First-principles data

formula, symmetry, system, method, remark, result, measured
BaCaHf2O6, Pm, -, DFT (LDA), doubtful, directionally averaged hole effective mass (harmonic mean) 1.712 mₑ, -
Sn2ZrTiO6, Pmm2, "ε = +3% along [001], all other strain components zero", MACE-MPA-0 (machine-learned potential), -, E_strained − E_unstrained 1.818 meV atom⁻¹; tension-positive uniaxial stress 1.287 GPa, -
half-Heusler ZrNiSn, F-43m, "+2% biaxial strain in the (001) plane, other dimensions held", GW (G₀W₀@PBE), -, calculated lowest direct band-gap energy E_dir 1.586 eV, "unstrained ZrNiSn (half-Heusler, F-43m): smallest direct gap = 1.0 eV (single crystal, optical reflectivity with Kramers-Kronig analysis)"
HfSi2O6, C2, -, DFT-PBE, -, calculated bandgap 5.0 eV, -
Fe2SeTe, P-6m2, under uniaxial strain of +1.5% in the [1-100] direction, DFT-PBEsol, -, calculated bandgap 0.0 eV, -
Mo, Im-3m, -, DFT-PBEsol, -, ρ_calc 10.38 g/cm³; mean NN distance 2.712 Å; unit-cell edge length a 3.132 Å; mean distance between the molybdenum site and the 8 closest atoms 2.712 Å, "density = 10.22 g/cm³ (bcc, 293 K), a = 3.147 Å (bcc, polycrystal, 298 K, sintered bar and arc-cast ingot, polished section)"
MoSTe, R3m, "(0001) biaxial strain, ε = +3.6%", rev-vdW-DF2, without LO-TO splitting, ω_max(Γ) 372 cm^-1, -
NbS2, -, "ultrathin sheet, uniaxially strained in-plane by +1.5%, normal to a shortest lattice vector", DFT (LDA), -, electron work function 6.4 eV, -
LuRh3C, Pm-3m, -, hybrid DFT (HSE06), -, calculated bandgap 0.0 eV, -
Bi2Se, P-3m1, -, r2SCAN+D4, -, V/N 31 Å3/atom, -
SnSi3Ge4, R3m, "(0001) biaxial strain, ε = -2.25%", GFN1-xTB (tight binding), -, V/N 24 Å3/atom, -
Ru3Ir, P-3m1, "(11-20) biaxial strain, ε = -2%", DFT (r2SCAN), -, V/N 13 Å3/atom, -